Calculated properties

Task: estimate the DFT-PBEsol result for 4H-Ge (No. 194) (-2.4% [11-20] uniaxial strain, lateral dimensions fixed).
Answer: lowest optical phonon at the zone centre (negative if imaginary) 45.43 cm⁻¹

Task: estimate the HISS result for Cu<sub>2</sub>Hf (No. 191).
Answer: lowest optical phonon at the zone centre (negative if imaginary) 114.5 cm⁻¹

Q: What does PET-OMat-S (machine-learned potential) give for Hg<sub>2</sub>Cd<sub>3</sub>Se<sub>5</sub> (No. 160) (+1% biaxial strain parallel to (10-10), zero out-of-plane strain)?
A: The lowest optical phonon at the zone centre (negative if imaginary) is 18.56 cm⁻¹.

Task: estimate the DFT-PBEsol result for Zn<sub>6</sub>Au<sub>2</sub>CuNb<sub>3</sub> (No. 65) (under uniaxial strain of -3.6% in the [010] direction).
Answer: lowest optical phonon at the zone centre (negative if imaginary) 43.60 cm⁻¹

Task: estimate the MACE-MPA-0 (machine-learned potential) result for Nb4Mo3Pt (Pmmm) (+4.5% biaxial strain in the (001) plane, other dimensions held).
Answer: lowest optical phonon at the zone centre (negative if imaginary) 52.87 cm⁻¹

Task: estimate the DFT-PBEsol result for Bi<sub>2</sub>O<sub>2</sub>Se (No. 139) (applied [100]–[001] shear of +2.4%).
Answer: lowest optical phonon at the zone centre (negative if imaginary) 53.02 cm⁻¹, mean lattice thermal conductivity at 300 K 2.684 W/(m K), lattice thermal conductivity across the c axis at 300 K 3.237 W/(m K), lattice thermal conductivity along the c axis at 300 K 1.578 W/(m K) and mean lattice thermal conductivity at 300 K with a single isotope of each element 2.703 W/(m K)
When unstrained Bi2O2Se (I4/mmm) is measured, the thermal conductivity is 1 W/(m K) (polycrystal, 295 K, measured total). When unstrained Bi2O2Se (I4/mmm) is measured, the thermal conductivity is 1.74 W/(m K) (single crystal, in the basal plane, 300 K, frequency-domain thermoreflectance) and the thermal conductivity is 0.92 W/(m K) (single crystal, along c, 300 K, frequency-domain thermoreflectance).

Q: What does DFT-PBEsol give for YGaSe2 (R-3m)?
A: The lowest optical phonon at the zone centre (negative if imaginary) is 72.17 cm⁻¹.

Task: estimate the PET-OMat-S (machine-learned potential) result for Ga<sub>2</sub>NbZrSb<sub>2</sub> (No. 99).
Answer: lowest optical phonon at the zone centre (negative if imaginary) 77.48 cm⁻¹

Q: What does MACE-MPA-0 (machine-learned potential) give for NiPtTi<sub>2</sub>Ge<sub>2</sub> (No. 160)?
A: The lowest optical phonon at the zone centre (negative if imaginary) is 91.63 cm⁻¹.

Q: What does PET-OMat-S (machine-learned potential) give for Al<sub>2</sub>CuTi (No. 44) (same cell size and shape as CoCuAl<sub>2</sub>)?
A: The lowest optical phonon at the zone centre (negative if imaginary) is 212.8 cm⁻¹.

Q: What does DFT-PBEsol give for Co<sub>2</sub>YP<sub>2</sub> (No. 139) ((100) biaxial strain, ε = -2.4%)?
A: The lowest optical phonon at the zone centre (negative if imaginary) is 184.3 cm⁻¹.

Task: estimate the DFT (r2SCAN) result for GaIn<sub>4</sub>As<sub>4</sub>Sb (No. 160).
Answer: lowest optical phonon at the zone centre (negative if imaginary) 29.09 cm⁻¹